Simulation summary

Task: estimate the HSE06 result for Ba3InB3O9 in R-3.
Answer: theoretical bandgap 5.5 eV

Task: estimate the HSE06, as a correction to r2SCAN+rVV10 result for a (10-10) slab of WZn3O6 in R3 (remark: a learned potential puts a cut that couldn't be used 0.46 J/m² lower).
Answer: IP (HSE06) 6.92 eV and depth of the HSE06 conduction band edge below the vacuum level at the most stable surface 2.82 eV

Task: estimate the G0W0 with spin-orbit coupling result for Cd3SiAs2S2 in P-4m2.
Answer: theoretical bandgap 0.5 eV

Q: What does r2SCAN give for a (10-1) slab of GaCd7Mg23CuO32 in Cm (remark: may be polar)?
A: The surface energy is 1.5 J/m^2.

Task: estimate the r2SCAN result for Hf11N15 in C2/m.
Answer: cell volume per atom 13 Å³ per atom

Task: estimate the r2SCAN result for a (310) slab of Ta4ScC4 in I4/m.
Answer: E_vac − E_F 3.6 eV

Task: estimate the r2SCAN result for InAl4N5 in I-4.
Answer: shear modulus 113 GPa and tensile modulus 283 GPa

Task: estimate the r2SCAN+rVV10 result for Rh3SbTe2 in P6_3/mmc.
Answer: cell volume per atom 21 Å³ per atom

Q: What does r2SCAN give for a H interstitial in Nb3B4 in Immm?
A: The difference in total cell magnetic moment (with minus without one interstitial H atom) is 0.00 μ_B.

Task: estimate the r2SCAN result for GdCu8Mg3AlSi3Te4Se12 in Pm.
Answer: mass density 5.08 g/cm3, energy above the convex hull of competing phases 109 meV per atom and cohesive energy (E_coh) 3.65 eV per atom

Q: What does r2SCAN give for Nb3Ir in P4/mmm?
A: The incompressibility is 218 GPa.

Q: What does r2SCAN+U give for AlMnCaO4 in Pc?
A: The magnetic moment per atom is 0.0 μB/atom.

Q: What does r2SCAN+rVV10 give for Bi2Mg5Te2 in I-42d?
A: The shear modulus is 15 GPa and the tensile modulus is 40 GPa.

Task: estimate the r2SCAN result for Y2La4O9 in C2/m.
Answer: mean specific surface energy of the Wulff polyhedron 0.89 J/m^2, fraction of the Wulff shape covered by the predominant {hkl} family 25 %, flatness of the equilibrium crystal habit 1.13, degree of elongation of the equilibrium particle shape 1.18, Wulff crystal sphericity 0.89 and 5 nm particle formation energy -3.607 eV per atom

Q: What does r2SCAN give for a neutral vacant O site in lead metaborate in P2_1/c (in the oxygen-rich limit)?
A: The energy of formation is 5.8 eV.

Task: estimate the HSE06 with spin-orbit coupling where it matters, averaged at 300 K, over all directions result for PbBaS2 in P2_1/c.
Answer: average effective mass of holes with the HSE06 hybrid functional 0.53 m0

Task: estimate the HSE06 result for SnAl3Ir4K in P4/nmm.
Answer: theoretical bandgap 0.0 eV

Task: estimate the r2SCAN+rVV10 result for the (01-14) surface of NaYZn2S4 in P-3m1.
Answer: surface energy 0.6 J/m^2

Task: estimate the r2SCAN result for Fe4MoSb4 in I4/m.
Answer: formation enthalpy 0.1 eV per atom

Q: What does r2SCAN give for Y7GdSi8O28 in P2?
A: The mass density is 4.19 g/cm3, the energy above the convex hull of competing phases is 1 meV per atom and the cohesive energy (E_coh) is 6.90 eV per atom.

Q: What does r2SCAN give for V4Sc2KSi8O24 in C2/m?
A: The maximum on-site magnetic moment is 1.88 μ_B, the magnetic polarization J is 0.00 T, the spin polarization ratio at the Fermi energy (absolute value) is 0.00 % and the E(lowest non-FM order) − E(FM) is -66.9 meV per magnetic atom.

Q: What does the study of a defect (r2SCAN, along one configuration coordinate) give for As at the Se position in ScCdCsSe3 in Cmcm?
A: The defect luminescence FWHM at 300 K is 0.48 eV and the defect electron-phonon coupling strength (Huang-Rhys S) is 37.7.

Task: estimate the LDA result for a (001) slab of ZnRu in P4/nmm.
Answer: E_vac − E_F 3.6 eV

Task: estimate the r2SCAN result for KCaYP2O8 in P6_4.
Answer: magnetic moment per atom 0.0 μB/atom

Task: estimate the PBEsol result for Ta2La2O7Cl2 in P4_2/m.
Answer: mass density 6.59 g/cm3 and energy above the convex hull of competing phases 71 meV per atom

Task: estimate the r2SCAN result for BeNaAs in P4/nmm.
Answer: cell volume per atom 17 Å³ per atom
As measured, BeNaAs (P63/mmc) has a volume of 18.85 Å³/atom (diffraction).

Q: What does r2SCAN give for WGa2N4 in R-3 (spin polarisation off)?
A: The theoretical minimum direct energy gap is 2.59 eV.

Task: estimate the r2SCAN result for GaTlO2 in P-1.
Answer: incompressibility 46 GPa

Task: estimate the DD-r2SCANH with spin-orbit coupling result for BiSiS3 in R-3.
Answer: minimum direct energy gap less the fundamental gap with the dielectric-dependent hybrid DD-r²SCANH 0.00 eV

Q: What does r2SCAN give for sodium oxide in Pnma?
A: The formation enthalpy is -1.3 eV per atom.
In the lab, Na2O (Fm-3m) shows a formation enthalpy of -418 kJ/mol (298 K, NIST-JANAF thermochemical tables).

Q: What does r2SCAN give for NiPd3 in P4/nmm?
A: The magnetic moment per atom is 0.5 μB/atom.

Task: estimate the r2SCAN result for a neutral vacant Lu site in ZrLu2O5 in Cmcm (in the lutetium-rich limit).
Answer: energy of formation 13.6 eV